* CrB-type VB: HISS mean density of states in a window of roughly ±0.2 eV centred on EF 0.193 states/eV per atom, average band velocity magnitude at EF 4.992 10⁵ m/s
* MgIn2SnO6 (R3), +1% uniaxial strain along [1-100]: r²SCAN mean lateral strain ε_lat -0.320 %
* NbAuAl (P-6m2), on the lattice of HfAuAl: r²SCAN lowest zone-centre optic mode frequency (negative when imaginary) 68.39 cm^-1
* SrMg2Zr2O7 (Imm2): r²SCAN+D3(BJ) calculated VBM–CBM gap 3.80 eV
* Nb (Im-3m), +1.5% uniaxial strain along [001], other dimensions held: BLYP mean density of states in a window of roughly ±0.2 eV centred on EF 1.720 states/eV per atom, average band velocity magnitude at EF 5.050 10⁵ m/s, Drude ħω_p (rms average over x, y and z) 8.745 eV, in-plane Drude plasma frequency 8.780 eV, c-axis unscreened plasma energy 8.675 eV, ρ0λ averaged over transport directions 4.039 10⁻¹⁶ Ω m² [experiment: unstrained Nb (Im-3m): plasma energy = 7.21 eV (from infrared Drude fit, optical), product of resistivity and mean free path = 3.72 10⁻¹⁶ Ω m² (the material constant of Mayadas et al.)]
* AgMgInS3 (Cm): GGA-PBEsol electron effective mass m* 0.15 mₑ
* SiSe2 (Ibam), on the lattice of SiS2: HSE06+D3 calculated VBM–CBM gap 2.56 eV [experiment: unstrained SiSe2 (phase not stated): band gap = 2.4 eV]
* AlGaN2 (R3m), +0.8% biaxial strain in the (0001) plane: vdW-DF-C09 volume per atom 11.2 Å³ per atom
* Nb2PtPd (P4/mmm): HSEsol+SOC mean density of states in a window of roughly ±0.2 eV centred on EF 0.474 states/eV per atom
* Y2SiMoO8 (I-4): GGA-PBEsol volume per atom 11.4 Å³ per atom
* Na2ZnSiSe4 (I-42m): r²SCAN+D3(BJ) electron effective mass m* 0.40 mₑ
* ZnSnSbBi (R3m): LDA bulk elastic modulus 46 GPa
* V3MoCu4Al4 (I4mm): r²SCAN volume per atom 13.5 Å³ per atom
* LiSr2AuO4 (P4/mmm): optB86b-vdW hole effective mass mh* harmonically averaged over directions 1.321 mₑ
* Sb2Se2Te (R3m), +2.4% uniaxial strain along [1-100]: HSE06+D3(BJ) calculated VBM–CBM gap 0.31 eV
* TaV2MoO6 (R3), at 5 GPa: optB88-vdW+U (remark: doubtful) net magnetic moment μ 0.30 μB/atom
* TiW3 (Immm): r²SCAN+SOC mean density of states in a window of roughly ±0.2 eV centred on EF 0.725 states/eV per atom, average band velocity magnitude at EF 4.164 10⁵ m/s
* LiHg2AlSe4 (I-4), +3% biaxial strain in the (110) plane: r²SCAN unit-cell parameter c 12.27 Å, D_calc 5.780 g/cm³, average nearest-neighbour interatomic distance 2.506 Å, minimum first-shell distance around Se 2.410 Å, longest Se–neighbour distance in the first coordination sphere 2.736 Å, (110) out-of-plane strain -2.115 %
* TiPd2 (I4/mmm), +3% uniaxial strain along [100]: r²SCAN (remark: without LO-TO splitting) highest optical phonon frequency at Γ 210 cm^-1
* RbSrIrH6 (F-43m): LDA formation energy from the elements -0.74 eV/atom
* GeSi7 (P-4m2), -4.5% uniaxial strain along [001]: r²SCAN mean lateral strain ε_lat 1.308 %
* TiCu2Al (Fm-3m), +1% biaxial strain in the (110) plane: r²SCAN-L volume per atom 13.6 Å³ per atom [experiment: unstrained TiCu2Al (Fm-3m): volume = 13.66 Å³/atom (diffraction)]
* MgZn2In2Se6 (P1): r²SCAN (remark: without LO-TO splitting) highest optical phonon frequency at Γ 312 cm^-1
* TiTa2Ru (I4/mmm): r²SCAN+SOC mean density of states in a window of roughly ±0.2 eV centred on EF 0.625 states/eV per atom
* MgBeZnTe3 (P3m1): r²SCAN hole effective mass mh* harmonically averaged over directions 0.317 mₑ
* Na2CdSTe (P3m1): GGA-PBEsol hole effective mass mh* harmonically averaged over directions 0.326 mₑ, Voigt–Reuss–Hill shear modulus 13.98 GPa, Hill Young's modulus EH 35.97 GPa, C11 55.73 GPa, C12 27.93 GPa
* W4AlGa (Cmmm): GGA-PBEsol (remark: doubtful: the average over energy may be far from the value at the Fermi level itself, and can even change the other way) mean density of states in a window of roughly ±0.4 eV centred on EF 0.645 states/eV per atom
* Rb4SSe (P4/mmm), +1% biaxial strain in the (001) plane: r²SCAN (001) out-of-plane strain -0.749 %
* Be4Se3S (Amm2): TM mixing enthalpy with respect to P42/mnm BeS and P42/mnm BeSe 10.13 meV per atom
* VGaRu2 (P4/mmm): r²SCAN-L volume per atom 13.5 Å³ per atom
* TaMo5 (Cmmm): EAM (force field) volume per atom 15.9 Å³ per atom
* zinc-blende AlP (F-43m), +1.2% uniaxial strain along [111]: LDA (remark: without LO-TO splitting) highest optical phonon frequency at Γ 438 cm^-1 [experiment: unstrained AlP (F-43m): zone-centre TO phonon = 13.2 THz]